DFT results

[PBE+U] HfGeO₄ (P-42₁m): theoretical smallest valence-to-conduction band gap at the same k-point = 2.279 eV
[WC] TiGe2N4 (R3m), on the lattice of SnGe2N4: theoretical smallest valence-to-conduction band gap at the same k-point = 0.878 eV
[LDA] InGa3P4 (R3m): theoretical smallest valence-to-conduction band gap at the same k-point = 0.899 eV
[GGA-PBEsol] TiBaF₆ (R-3), in the BaSnF₆ lattice: theoretical smallest valence-to-conduction band gap at the same k-point = 4.742 eV
[GGA-PBEsol] TiHfMgBaO₆ (F-43m): theoretical smallest valence-to-conduction band gap at the same k-point = 1.542 eV
[WC] VTa₃S₁₀ (Amm2): theoretical smallest valence-to-conduction band gap at the same k-point = 0.335 eV
[HSE06@PBE] TlAlO2 (Fd-3m): theoretical smallest valence-to-conduction band gap at the same k-point = 3.747 eV
[PBEsol0] SnTiPb₂O₆ (P4mm), ε_[110] = -2%, uniaxial: theoretical smallest valence-to-conduction band gap at the same k-point = 3.992 eV
[LDA] YB₃O₆ (Ibam), (100)-plane biaxial strain: -1.2%: theoretical smallest valence-to-conduction band gap at the same k-point = 5.086 eV
[HSE06@PBE] ordered Cd₀.₂₅Zn₀.₇₅Se (P-43m), in the CdZn₃S₄ lattice: theoretical smallest valence-to-conduction band gap at the same k-point = 2.659 eV; vs observed: Cd0.25Zn0.75Se (alloy, F-43m): band gap = 2.46 eV (film, 15 K, photoluminescence)
[mBJ] Ag₆SiMoO₈ (R3): theoretical smallest valence-to-conduction band gap at the same k-point = 1.942 eV
[GW (G₀W₀@PBEsol)] BAlN₂ (P3m1): theoretical smallest valence-to-conduction band gap at the same k-point = 6.618 eV
[HSE06@PBE] InNO₄ (P3₂21): theoretical smallest valence-to-conduction band gap at the same k-point = 3.735 eV
[HSE06@PBE] CdB₂I₈ (P-3m1), in the ZnB₂I₈ lattice: theoretical smallest valence-to-conduction band gap at the same k-point = 1.244 eV
[LDA (VWN)] ordered Cd₀.₂₅Mg₀.₅Zn₀.₂₅S₀.₇₅Se₀.₂₅ (Cm): theoretical smallest valence-to-conduction band gap at the same k-point = 1.831 eV
[HSE06@PBE] GeSi₂ (P-3m1), ε_[1-100] = +2.4%, uniaxial: theoretical smallest valence-to-conduction band gap at the same k-point = 1.599 eV
[HSE06@PBE] GeHf₃O₈ (R3m): theoretical smallest valence-to-conduction band gap at the same k-point = 6.088 eV
[HSE06@PBE] Al2AsSb (R3m): theoretical smallest valence-to-conduction band gap at the same k-point = 1.192 eV
[r2SCAN+rVV10] 2H-YCuO2 (P63/mmc), at 6 GPa: theoretical smallest valence-to-conduction band gap at the same k-point = 3.029 eV
[GLLB-SC] ordered Si₀.₂₅Ge₀.₇₅O₂ (C2): theoretical smallest valence-to-conduction band gap at the same k-point = 6.901 eV
[HSE] Sn3Si5 (Cmm2), -1% uniaxial strain along [100]: theoretical smallest valence-to-conduction band gap at the same k-point = 0.273 eV
[HSE06@PBE] AuBr (P42/ncm), -2.25% uniaxial strain along [100], other dimensions held: theoretical smallest valence-to-conduction band gap at the same k-point = 2.312 eV
[r2SCAN+D3(BJ)] beta-GeBr₄: theoretical smallest valence-to-conduction band gap at the same k-point = 3.437 eV
[HSE06@PBE] In3GaSe4 (Pm), -3.6% uniaxial strain along [100]: theoretical smallest valence-to-conduction band gap at the same k-point = 1.178 eV